DFT results

When Cs3(OH)3·2H2O (space group Amm2) is calculated with r2SCAN, the magnetic moment per atom is 0.00 μB per atom. When the rubidium gold oxide RbAuO3 (space group Pm-3m) (NM calculation) is calculated with r2SCAN, the ρ is 7.97 g/cm3, the atomization energy per atom is 2.71 eV atom⁻¹ and the N(EF) is 1.60 per eV per atom. We ran r²SCAN+rVV10 on sodium tetrachlorobismuthate (NaBiCl4) (space group I4_1/a) and found that its magnetic moment per atom is 0.00 μB per atom. When the cesium sodium silver bromide Cs2NaAgBr6 (space group I4/m) is calculated with HSE06, the calculated energy gap is 0.55 eV. We ran r2SCAN on MnNi3C (space group Pm-3m) and found that its magnetic moment per atom is 1.14 μB per atom. When the barium manganese sulfide Ba2MnS3 (space group C222_1) is calculated with HSE06, the calculated direct band gap is 3.04 eV. When tungsten dibromide dioxide (WO2Br2) (space group Cc) is calculated with vdW-DF3-opt2, the calculated offset of the lowest direct gap above the band gap Eg in a free-standing single layer is 0.09 eV, the IP of the freestanding monolayer is 6.95 eV, the vacuum-level shift from one side of a freestanding layer to the other is 0.00 eV, the calculated Eg(monolayer) − Eg(bulk) is -0.03 eV and the 2D magnetization M2D of a freestanding layer is 0 μB per nm². When MgSe (space group P42/mnm) is calculated with r²SCAN+rVV10, the V/N is 27.1 Å3/atom. We ran LAK on T12-silicon and found that its V/N is 21.0 Å3/atom. As measured, Si (Fd-3m) has a volume of 20.02 Å³/atom (diffraction). When the potassium copper fluoride KCu2F6 (space group Ima2) is calculated with r²SCAN+rVV10, the magnetic moment per atom is 0.00 μB per atom. We ran PBE on the calcium lanthanum carbide Ca5La2C (space group P6_3/mmc) and found that its ρ is 2.79 g/cm3, its E_compound − E_competing phases is 18 meV atom⁻¹, its atomization energy per atom is 3.26 eV atom⁻¹ and its N(EF) is 0.99 per eV per atom. We ran r²SCAN+rVV10 on lanthanum oxytelluride (La2O2Te) (space group I4/mmm) and found that its bulk modulus B is 75 GPa. We ran r²SCAN+D4 on H2Cl2O5 (space group Cm) and found that its ρ is 2.05 g/cm3. When the iron zirconium nitride Fe4ZrN5 (space group I-4) is calculated with r2SCAN, the V/N is 11.8 Å3/atom. We ran PBE on B7H3O9 (space group R3) (NM calculation) and found that its V/N is 27.0 Å3/atom. When the scandium zirconium arsenide ScZrAs2 (space group P4/mmm) is calculated with r2SCAN, the magnetic moment per atom is 0.00 μB per atom. We ran PBE on Hf7O11N2 (space group C2/m) and found that its ρ is 8.49 g/cm3, its E_compound − E_competing phases is 62 meV atom⁻¹ and its atomization energy per atom is 7.58 eV atom⁻¹. When the cesium vanadium nitride CsVN2 (space group C2/c) is calculated with r²SCAN+rVV10, the calculated energy gap is 1.16 eV. We ran HSE06 on MnPtF6 (space group R-3) and found that its E_f is -2.05 eV atom⁻¹. We ran r²SCAN+U on Ba2NiO6Po (space group C2/m) and found that its ρ is 7.16 g/cm3 and its E_compound − E_competing phases is 16 meV atom⁻¹. We ran r²SCAN+U on the rubidium cobalt oxide RbCoO2 (space group P2_1/c) and found that its calculated direct band gap is 1.72 eV. When the manganese rhodium selenide MnRh2Se4 (space group Fd-3m) is calculated with r²SCAN+rVV10, the V/N is 20.5 Å3/atom. We ran PBE on intermetallic Li7Pb2 (space group P-3m1) and found that its V/N is 18.7 Å3/atom. When it is measured, the volume is 18.66 Å³/atom (diffraction). We ran r2SCAN on Ti2Ir6B (space group Fm-3m) and found that its magnetic moment per atom is 0.00 μB per atom.